Calculated properties

HSE06@PBE run on Hf1 O4 Sn1 (P21/c) finished: calculated bandgap energy = 4.39 eV
r²SCAN+D3(BJ) run on In2AlAs3 (I-4m2), (100) surface, 10.5 Å film finished: calculated bandgap energy = 1.09 eV
GGA-PBE run on fcc La (311), 10.8-Å-thick slab finished: calculated bandgap energy = 0.00 eV [observed: bulk La (Fm-3m): band gap = 0 eV (a metal, no gap)]
DFT-LDA run on orthorhombic ZnSb (Pbca) finished: calculated bandgap energy = 0.15 eV [observed: band gap = 0.53 eV (orthorhombic Pbca)]
HSE06@PBE run on MgZnO2 (P3m1) finished: calculated bandgap energy = 3.59 eV [observed: Mg0.5Zn0.5O (alloy): band gap = 4.5 eV (film, metastable solid solution)]
r²SCAN+rVV10 run on MoSSe (P3m1), sheet, 2 layers finished: calculated bandgap energy = 1.39 eV [observed: MoSSe (P3m1): optical gap = 1.68 eV (film, 1 layer, photoluminescence)]
r²SCAN run on Mo1 Nb2 S4 Se4 Ta1, two-dimensional structure finished: calculated bandgap energy = 0.00 eV
r²SCAN+D3(BJ) run on Br3 Ir1 (C2/m), two-dimensional structure, 1 layer thick finished: calculated bandgap energy = 2.14 eV
GGA-PBEsol run on Ta (Pm-3n), (001) surface, 3.3 Å film finished: calculated bandgap energy = 0.00 eV [observed: bulk Ta (Im-3m): band gap = 0 eV (a metal, no gap)]
PBE0 run on Li1 O6 Sb1 Sn1 Ti1 (R3) finished: calculated bandgap energy = 3.53 eV
HSE06@PBE run on Ge1 N4 Si2 (P21/m) finished: calculated bandgap energy = 5.21 eV
GGA-PBEsol run on Co1 Ru1 (11-20) (R-3m), 3.9-Å-thick slab (remark: not the ground state) finished: calculated bandgap energy = 0.00 eV
PBE0@PBE run on orthorhombic Sb2Se3 (Pnma), two-dimensional structure, 2-layer slab finished: calculated bandgap energy = 1.86 eV [observed: bulk Sb2Se3 (Pnma): band gap = 1.2 eV (300 K)]
PBEsol0 run on Cd4 Se1 Te3 (P-43m) finished: calculated bandgap energy = 1.88 eV
GGA-PBEsol run on LiInTaNbN4 (F222) finished: calculated bandgap energy = 0.00 eV
PBE0 run on Br1 Ca2 Cl5 Rb2 (Cmmm) finished: calculated bandgap energy = 6.75 eV
SCAN run on alpha-cristobalite-like CO2 finished: calculated bandgap energy = 7.33 eV
RPBE run on Na3ScCl6 (P21/c), (010) surface, 3.6 Å film finished: calculated bandgap energy = 2.15 eV
optB88-vdW run on As1 Ga1 P2 (Cm), two-dimensional structure, 1 layer thick finished: calculated bandgap energy = 0.32 eV
DFT-LDA run on In1 O3 Sc1 (R3c) finished: calculated bandgap energy = 2.61 eV
HSEsol run on Hf1 S1 Se3 Zr1 (C2/m) finished: calculated bandgap energy = 0.89 eV
PW91 run on Bi3 Sr1, (111)-oriented film, thickness ≈ 12 Å, P substituted for the outermost Bi finished: calculated bandgap energy = 0.00 eV
HSE06@PBE run on vacancy-ordered double perovskite Cs2PtBr6 (110), 7.5-Å-thick slab finished: calculated bandgap energy = 2.73 eV [observed: bulk Cs2PtBr6 (Fm-3m): optical gap = 1.88 eV (powder)]
HSEsol run on Nb1 Se4 Tl3 (I-43m) finished: calculated bandgap energy = 2.79 eV
HSE06@PBE run on Bi1 Li1 O3 (R-3c) finished: calculated bandgap energy = 1.49 eV [observed: Bi1 Li1 O3 (Pccn): optical gap = 1.7 eV (diffuse reflectance)]
revPBE run on 3R-MoS2, two-dimensional structure, 1 layer thick finished: calculated bandgap energy = 1.78 eV
PBEsol+D3(BJ) run on wurtzite GaP (P63mc), (11-20) surface, 3.8 Å film finished: calculated bandgap energy = 1.93 eV [observed: GaP (wurtzite, P63mc): band gap = 2.13 eV (nanostructure, 4 K)]
GGA-PBE run on Hf1 Se2 Sn1 Te2 (C2) finished: calculated bandgap energy = 0.44 eV
WC run on Bi1 O2 S1 Sc1 (Cmcm) finished: calculated bandgap energy = 1.42 eV
HSE06@PBE run on PbBrI (R3m), sheet, 1 layer finished: calculated bandgap energy = 3.49 eV
GGA-PBEsol run on B2 CsI finished: calculated bandgap energy = 3.84 eV [observed: band gap = 6.0 eV (approximate, undoped)]
r²SCAN run on C1 N5 Ti6 (010) (C2/m), 4.5-Å-thick slab finished: calculated bandgap energy = 0.00 eV